Computed values

hafnium germanate (P4/nbm, No. 125) / SevenNet-0 (machine-learned potential) (remark: without LO-TO splitting) / top zone-centre optical mode: 768 cm-1
ordered W0.8Mo0.2N (P-6m2, No. 187) / MACE-MPA-0 (machine-learned potential) (remark: without LO-TO splitting) / top zone-centre optical mode: 582 cm-1
ZnCuO2 (R-3m, No. 166) / DFT-PBEsol (remark: without LO-TO splitting) / top zone-centre optical mode: 448 cm-1
cesium bismuth double molybdate (P-3m1, No. 164) / DFT-PBEsol (remark: without LO-TO splitting) / top zone-centre optical mode: 941 cm-1
GeTe, sheet / SevenNet-l3i5 (machine-learned potential) (remark: doubtful: it relaxed to a cell whose proportions differ from the given one's by over 8%; without LO-TO splitting) / top zone-centre optical mode: 176 cm-1
SnTiPb2O6 (Pmm2, No. 25) / SevenNet-0 (machine-learned potential) (remark: without LO-TO splitting) / top zone-centre optical mode: 682 cm-1
In3GaSe4 (I-42m) / DFT-r2SCAN (remark: without LO-TO splitting) / top zone-centre optical mode: 254 cm-1
MoSeTe, two-dimensional structure / DFT-PBEsol (remark: without LO-TO splitting) / top zone-centre optical mode: 321 cm-1
MoSi2-type Pd2Hf, +2.4% biaxial strain in the (001) plane / WC (remark: without LO-TO splitting) / top zone-centre optical mode: 191 cm-1
CaHBr (P4/nmm), +2% biaxial strain in the (001) plane, other dimensions held / r2SCAN+D3(BJ) (remark: without LO-TO splitting) / top zone-centre optical mode: 1021 cm-1
Co2TaCu (P4/mmm, No. 123) / EAM (force field) (remark: doubtful: it relaxed to a cell whose proportions differ from the given one's by over 8%; without LO-TO splitting) / top zone-centre optical mode: 248 cm-1
θ-tantalum(III) nitride (P-6m2, No. 187) / optB88-vdW (remark: without LO-TO splitting) / top zone-centre optical mode: 534 cm-1
zinc blende mercury(II) selenide (F-43m, No. 216), +2.4% biaxial strain in the (111) plane, other dimensions held / DFT-r2SCAN (remark: without LO-TO splitting) / top zone-centre optical mode: 104 cm-1; vs experimental value: unstrained HgSe (F-43m): highest zone-centre phonon = 133 cm⁻¹ (90 K, Raman scattering)
Hf2CSi (R-3m, No. 166) / PET-OMAD-S (machine-learned potential) (remark: without LO-TO splitting) / top zone-centre optical mode: 590 cm-1
AlScMgO4 (R3m, No. 160), at 4 GPa / rigid-ion Morse (force field) (remark: without LO-TO splitting) / top zone-centre optical mode: 809 cm-1; vs experimental value: AlScMgO4 (alloy, R-3m) at ambient pressure: highest zone-centre phonon = 840 cm⁻¹ (polarised Raman scattering)
Nb3Zr2N5 (P-6m2, No. 187) / PET-OMat-S (machine-learned potential) (remark: without LO-TO splitting) / top zone-centre optical mode: 607 cm-1